DFT results

## TaSe$_2$ (tantalum diselenide) [R$\bar{3}$m], (0001) surface plane
r2SCAN+rVV10 results
work function: 4.83 eV
measured: TaSe2 (P63/mmc): work function 5.5 eV (film, 4 layers, in-situ ultraviolet photoemission)

## K$_2$SnSbCl [P3m1]
r2SCAN+rVV10 results
shear modulus: 15 GPa
Young's modulus: 37 GPa

## MgAu2HfS4 [P2/m], temperature: 300
r²SCAN results
lattice thermal conductivity in its best direction at 300 K by the Boltzmann equation in r2SCAN: 5.11 W/(m K)
mean lattice thermal conductivity with one isotope of each element at 300 K by the Boltzmann equation in r2SCAN: 3.52 W/(m K)
share of the heat-carrying phonons' scattering that is by four-phonon collisions at 300 K by the Boltzmann equation in r2SCAN: 12.2 %
free path beyond which half of the heat is carried at 300 K by the Boltzmann equation in r2SCAN: 20.9 nm
lattice thermal conductivity along a at 300 K by the Boltzmann equation in r2SCAN: 2.21 W/(m K)
lattice thermal conductivity along b at 300 K by the Boltzmann equation in r2SCAN: 3.22 W/(m K)

## Y$_3$RhO [Pnma]
r²SCAN results
bulk modulus: 95 GPa

## BaLa$_3$LuSi$_3$O$_{13}$ [P2$_1$]
r²SCAN results
volume: 13.9 Å³/atom

## ZnGa2GeP4 [I-4], start: HSE06
G0W0@HSE06 results
least direct gap by G0W0 from HSE06: 2.14 eV
excess of the least direct gap over the band gap by G0W0 from HSE06: 0.19 eV

## Hf3SnO8 [P-43m]
PBEsol results
electronic permittivity: 5.20
lowest optical vibration at Γ: 113 cm⁻¹
highest vibration at Γ, with the longitudinal shift: 710 cm⁻¹
mean frequency of the polar vibrations: 156 cm⁻¹

## Zn$_2$VO$_4$ [Imma]
r2SCAN+U results
remark: without scattering by spins
lattice thermal conductivity along a at 300 K by the Boltzmann equation in r2SCAN+U: 8.67 W/(m K)
lattice thermal conductivity along b at 300 K by the Boltzmann equation in r2SCAN+U: 6.08 W/(m K)
lattice thermal conductivity along c at 300 K by the Boltzmann equation in r2SCAN+U: 5.78 W/(m K)
lattice thermal conductivity in its best direction at 300 K by the Boltzmann equation in r2SCAN+U: 8.67 W/(m K)
mean lattice thermal conductivity with one isotope of each element at 300 K by the Boltzmann equation in r2SCAN+U: 6.90 W/(m K)

## TaMo [P4/nmm], (114) surface plane
r²SCAN results
surface energy: 3.19 J/m2

## PtTiO4 [I41md], temperature: 300
r2SCAN+U results
lattice thermal conductivity in its best direction at 300 K by the Boltzmann equation in r2SCAN+U: 21.18 W/(m K)
mean lattice thermal conductivity with one isotope of each element at 300 K by the Boltzmann equation in r2SCAN+U: 18.31 W/(m K)
share of the heat-carrying phonons' scattering that is by four-phonon collisions at 300 K by the Boltzmann equation in r2SCAN+U: 4.8 %
free path beyond which half of the heat is carried at 300 K by the Boltzmann equation in r2SCAN+U: 72.8 nm
lattice thermal conductivity along a at 300 K by the Boltzmann equation in r2SCAN+U: 16.75 W/(m K)
lattice thermal conductivity along b at 300 K by the Boltzmann equation in r2SCAN+U: 16.75 W/(m K)

## CdBi$_4$ [R$\bar{3}$m]
r2SCAN+rVV10 results
density: 9.80 g/cm³
energy above competing phases: 70 meV/atom
cohesive energy: 2.23 eV/atom
states at Fermi level: 0.44 per eV per atom

## HfMo [Pm-3m]
r²SCAN results
spin polarisation of the current, negative for the minority spin: 0.00 %
lowest plasma frequency of any direction: 8.43 eV
highest plasma frequency of any direction: 8.43 eV
resistivity times mean free path: 4.0 10⁻¹⁶ Ω m²
resistivity times mean free path, along the best axis: 4.0 10⁻¹⁶ Ω m²
resistivity times mean free path, along the worst axis: 4.0 10⁻¹⁶ Ω m²

## PbCuOSe [P4/nmm]
PBEsol results
shear modulus: 19 GPa
Young's modulus: 48 GPa

## MgSb$_2$ [Immm]
r2SCAN+rVV10 results
bulk modulus: 57 GPa

## HgBe4I10 [C2/m]
r²SCAN results
volume: 39.4 Å³/atom

## Mg2FeGaAl2O8 [P2221]
r2SCAN+U results
energy of formation: -2.79 eV/atom